Computed values

Formula & Symmetry & Method & Remark & Result & observed \\
\hline
AgGaSTe & Cc & MACE-MPA-0 (machine-learned potential) & - & G$_{H}$ 15.73 GPa; Young's modulus (Voigt–Reuss–Hill average) 42.20 GPa; Poisson's ratio from the Hill-averaged bulk and shear moduli 0.342; longitudinal sound velocity v$_{l}$ (polycrystalline) 3.527 km s⁻¹; aggregate shear-wave velocity V$_{S}$ 1.730 km s⁻¹; Debye temperature (elastic) 193.7 K & - \\
Li$_{4}$Sc$_{3}$InTe$_{8}$ & C2/m, monoclinic & PBEsol & - & G$_{H}$ 24.72 GPa; Young's modulus (Voigt–Reuss–Hill average) 62.93 GPa; max. Γ phonon freq. (computed cell) 315.6 cm^-1; alloy formation enthalpy from the Pnnm parent compounds LiScTe$_{2}$ and LiInTe$_{2}$ 7.089 meV atom⁻¹; Poisson's ratio from the Hill-averaged bulk and shear moduli 0.273; longitudinal sound velocity v$_{l}$ (polycrystalline) 3.834 km s⁻¹ & - \\
ordered Cs$_{0.25}$K$_{0.25}$Na$_{0.5}$MgBi & I4mm, tetragonal & PBEsol & - & G$_{H}$ 9.28 GPa; Young's modulus (Voigt–Reuss–Hill average) 23.53 GPa; max. Γ phonon freq. (computed cell) 266.7 cm^-1; alloy formation enthalpy from the P4mm parent compounds KNaMg$_{2}$Bi$_{2}$ and CsNaMg$_{2}$Bi$_{2}$ 7.804 meV atom⁻¹; Poisson's ratio from the Hill-averaged bulk and shear moduli 0.267; longitudinal sound velocity v$_{l}$ (polycrystalline) 2.471 km s⁻¹ & - \\
ordered Tl$_{2}$CSe$_{2.5}$S$_{0.5}$ & P1, triclinic & PET-OMat-S (machine-learned potential) & doubtful: it relaxed to a cell whose proportions differ from the given one's by over 8% & G$_{H}$ 2.72 GPa; Young's modulus (Voigt–Reuss–Hill average) 7.09 GPa; max. Γ phonon freq. (computed cell) 890.4 cm^-1; Poisson's ratio from the Hill-averaged bulk and shear moduli 0.303; longitudinal sound velocity v$_{l}$ (polycrystalline) 1.302 km s⁻¹; aggregate shear-wave velocity V$_{S}$ 0.692 km s⁻¹ & - \\
cubic perovskite KTaO$_{3}$ & - & SevenNet-l3i5 (machine-learned potential) & - & G$_{H}$ 113.7 GPa; Young's modulus (Voigt–Reuss–Hill average) 283.1 GPa; elastic modulus C$_{11}$ 409.2 GPa; elastic modulus C$_{12}$ 73.03 GPa; elastic modulus C$_{44}$ 87.06 GPa; Poisson's ratio from the Hill-averaged bulk and shear moduli 0.245 & shear modulus = 124 GPa, Young's modulus = 316 GPa, C11 = 431 GPa (cubic, single crystal, 298 K), C12 = 103 GPa (cubic, single crystal, 298 K), C44 = 109 GPa (at room temperature), Poisson's ratio = 0.27 \\
monoclinic Ge3SSeTe & Cm, No. 8 & PET-OMat-S (machine-learned potential) & - & G$_{H}$ 18.80 GPa; Young's modulus (Voigt–Reuss–Hill average) 47.20 GPa; Poisson's ratio from the Hill-averaged bulk and shear moduli 0.256; longitudinal sound velocity v$_{l}$ (polycrystalline) 3.344 km s⁻¹; aggregate shear-wave velocity V$_{S}$ 1.916 km s⁻¹; Debye temperature (elastic) 217.7 K & - \\
SnGe4CSi2 & P1 & r2SCAN & - & G$_{H}$ 64.91 GPa; Young's modulus (Voigt–Reuss–Hill average) 157.0 GPa; alloy formation enthalpy from the I$\bar{4}$ parent compounds SnGe$_{5}$Si$_{2}$ and SnC$_{5}$Si$_{2}$ 71.64 meV atom⁻¹; Poisson's ratio from the Hill-averaged bulk and shear moduli 0.209; theoretical Vickers hardness (H$_{v}$, empirical model) 9.801 GPa; longitudinal sound velocity v$_{l}$ (polycrystalline) 5.950 km s⁻¹ & - \\
PbSn3Se4 & Cmmm & r2SCAN & - & G$_{H}$ 30.42 GPa; Young's modulus (Voigt–Reuss–Hill average) 76.48 GPa; Poisson's ratio from the Hill-averaged bulk and shear moduli 0.257; longitudinal sound velocity v$_{l}$ (polycrystalline) 3.764 km s⁻¹; aggregate shear-wave velocity V$_{S}$ 2.153 km s⁻¹; Debye temperature (elastic) 235.1 K & - \\